We ran PBE on CuZnH₃ (Pm3̄m) (under 12 GPa pressure) and found that its mean atomic volume is 7.7 A^3/atom.
We ran EAM (force field) on L12 Fe3Pt (Pm-3m) (remark: without LO-TO splitting) and found that its highest phonon wavenumber at q = 0 (without LO–TO splitting) is 262 cm⁻¹.
When Ti₃Co₃GeSi₂ (P6̄2m) (under 12 GPa pressure) is calculated with WC, the near-Fermi-level density of states (DOS, window half-width ≈ 0.2 eV) is 0.693 states/eV per atom.
When ScAlN2 (Pna21) is calculated with LDA (remark: doubtful: it relaxed to a cell whose proportions differ from the given one's by over 8%), the theoretical Eg (direct) is 1.700 eV.
When Pt₆GaPb (P4/mmm) is calculated with PET-OMAD-S (machine-learned potential), the ΔEf is -0.28 eV/atom.
When In2O3 (Pbcn) (+1.5% biaxial strain in the (001) plane) is calculated with r2SCAN, the lattice parameter a is 8.111 Å, the cell length b is 5.610 Å, the c-axis length is 5.548 Å, the density ρ is 7.305 g cm⁻³, the average nearest-neighbor distance ⟨dNN⟩ is 2.153 Å and the minimum first-shell distance around In is 2.139 Å. Experiment gives In2O3 (Pbcn) a = 7.929, b = 5.482, c = 5.59 Å (powder, on the paper's own axes). Experiment gives unstrained In2O3 (bixbyite, Ia-3) a density of 7.17 g/cm³ (theoretical (X-ray) density).
When Sn₂SSe₃ (P2/m) (+1.2% (001) biaxial strain) is calculated with PBE+D3(BJ), the mean atomic volume is 25.1 A^3/atom.
When Pb₃HfZr₂Se₉ (P3m1) (under 4 GPa pressure) is calculated with PET-OMat-S (machine-learned potential), the mean atomic volume is 28.1 A^3/atom.
When Ti₄C₃N (Pm3̄m) (uniaxial [001] strain of +3%, laterally clamped) is calculated with PET-MAD-S 1.6 (machine-learned potential), the elastic strain energy is 13.29 meV per atom and the stress along the uniaxial loading direction (positive for tension) is 13.33 GPa.
When CoPt₂Al₂ (Imm2) is calculated with MACE-MPA-0 (machine-learned potential), the mean atomic volume is 14.0 A^3/atom.
When LuH3O3 (P63) (+3% biaxial strain in the (11-20) plane, other dimensions held) is calculated with PBE (remark: doubtful: a control may not isolate what it is meant to, or may not be quite as described), the directionally averaged hole effective mass (harmonic mean) is 1.049 m_0.
When L10 AuPd is calculated with PBE, the density ρ is 15.22 g cm⁻³, the average nearest-neighbor distance ⟨dNN⟩ is 2.857 Å, the lattice parameter a is 2.868 Å, the c-axis length is 4.025 Å and the average Pd-site bond length (12 nearest neighbors) is 2.861 Å.
We ran PBEsol on Cu₇Ni (Fm3̄m) (-2.4% equibiaxial strain in (001), other strain components zero) and found that its average nearest-neighbor distance ⟨dNN⟩ is 2.451 Å, its minimum first-shell distance around Ni is 2.451 Å and its maximum first-shell bond length around nickel is 2.481 Å.
When Co₃Ag₃In₂Bi₂ (Pmm2) is calculated with PET-OMat-S (machine-learned potential), the ΔEf is 0.26 eV/atom.
We ran PET-OMat-S (machine-learned potential) on Ga₅AlN₆ (R3) and found that its stiffness matrix element C44 is 100.4 GPa, its VRH Poisson's ratio is 0.226, its calculated Vickers hardness (empirical relation) is 17.36 GPa, its longitudinal wave speed cL in a polycrystal is 7.687 km/s, its vt (polycrystal) is 4.571 km/s and its elastic-constant Debye temperature TD is 666.4 K.
We ran rev-vdW-DF2 on h-BN (under 0.5 GPa pressure) and found that its theoretical Eg is 3.42 eV. Experimentally, BN (h-BN, P63/mmc) at ambient pressure has a band gap of 5.97 eV (approximate).
When CSi₃ (P4̄m2) is calculated with PBE, the mean atomic volume is 14.9 A^3/atom.
We ran HSE06@PBE on Ga5InN6 (P3m1) (+1% biaxial strain in the (0001) plane, other dimensions held) and found that its theoretical Eg (direct) is 1.903 eV.
When Al4Se3S (P3m1) (-0.8% biaxial strain in the (0001) plane) is calculated with HSE06@PBE, the theoretical Eg is 2.00 eV.
We ran PBE on Pb₂HfZrO₆ (R3m) and found that its directionally averaged hole effective mass (harmonic mean) is 0.852 m_0.
We ran PBE on Hf₆CN₅ (C2/m) and found that its near-Fermi-level density of states (DOS, window half-width ≈ 0.4 eV) is 0.254 states/eV per atom.
We ran PBE on Pb₂HfNbO₆ (P4/mmm) (remark: doubtful: it includes the strain energy of another functional's geometry) and found that its ΔEf is -2.37 eV/atom.
When α-Ti is calculated with GFN1-xTB (tight binding), the mean atomic volume is 18.3 A^3/atom. Experimentally, it has a volume of 17.66 Å³/atom (diffraction).
We ran PBE+D3(BJ) on HfZrS₄ (P2/m) (-1% (100) biaxial strain) (remark: doubtful) and found that its εs is 34.8.
When AgCrSeTe (R3m) (under 4 GPa pressure) is calculated with PBEsol, the density ρ is 6.943 g cm⁻³, the average nearest-neighbor distance ⟨dNN⟩ is 2.464 Å, the minimum first-shell distance around Ag is 2.585 Å and the ΔV/V is -16.39 %.
We ran r2SCAN on Ga₃AlN₄ (P3m1) (uniaxial strain ε = +1% along [0001]) and found that its theoretical Eg (direct) is 2.630 eV. As measured, Ga3AlN4 (alloy, P63mc) has a band gap of 3.95 eV (film, 106 nm, 300 K, spectroscopic ellipsometry).
When AgCu2Sn (R-3m) (at 4.5 GPa) is calculated with r2SCAN, the near-Fermi-level density of states (DOS, window half-width ≈ 0.2 eV) is 0.210 states/eV per atom.
When SnSi₅ (P3m1) (fixed GeSi₅ cell) is calculated with PBEsol, the bulk modulus B is 110 GPa.
When TaNb₃As₂Sb₂ (Cm) is calculated with PET-OMat-S (machine-learned potential), the G_VRH is 73.43 GPa and the Hill-averaged Young's modulus is 188.5 GPa.
When AgCuHgI4 (P222) (+0.8% biaxial strain in the (100) plane) is calculated with GFN1-xTB (tight binding), the theoretical Eg is 2.91 eV.
When Sc2PbHfO6 (P4/mmm) is calculated with PBE, the mean atomic volume is 12.9 A^3/atom.
We ran PET-MAD-S 1.6 (machine-learned potential) on AuInSn₃ (Cc) and found that its ΔEf is -0.03 eV/atom.